Calculated properties

At the MACE-MPA-0 (machine-learned potential) level, ZrTaGe2 [P4/mmm] (remark: without LO-TO splitting) shows a highest Γ-point phonon frequency of 244 cm-1.
According to PBEsol, alpha-copper(I) gallium oxide (at 20 GPa) has a K0 of 250 GPa. When CuGaO2 (delafossite, R-3m) at ambient pressure is measured, the bulk modulus is 202 GPa (powder).
According to r²SCAN+rVV10, Heusler Pd2LiGe [Fm-3m, cubic] has an atomic volume of 13.6 Å³ per atom.
According to PBEsol, tetragonal PbMg4Ge [P4/mmm, tetragonal] has a calculated band-gap energy of 0.00 eV.
At the PBEsol level, zinc-blende boron monophosphide shows a polycrystalline longitudinal sound velocity of 11.36 km s⁻¹, a speed of sound (shear waves, polycrystal) of 7.380 km s⁻¹ and a θD^el of 1066 K. Experiment gives it a Debye temperature of 985 K.
According to PBEsol, PtCoNiAl3 [P4mm] has an elastic stiffness constant C33 of 226.0 GPa, an elastic stiffness constant C44 of 116.0 GPa, a direction-averaged Drude plasma frequency of 5.138 eV, an ab-plane unscreened plasma frequency of 5.055 eV, an unscreened plasma frequency along c of 5.298 eV and a directionally averaged resistivity–mean free path product of 12.02 10⁻¹⁶ Ω m².
At the PBE0@PBE level, trigonal AlBaGeH [P3m1, trigonal] (uniaxially strained by -0.8% along [0001]) shows a calculated minimum direct band gap of 2.114 eV.
According to MACE-MPA-0 (machine-learned potential), hexagonal SnPdAu2 [P-6m2, hexagonal] (remark: without LO-TO splitting) has a highest Γ-point phonon frequency of 151 cm-1.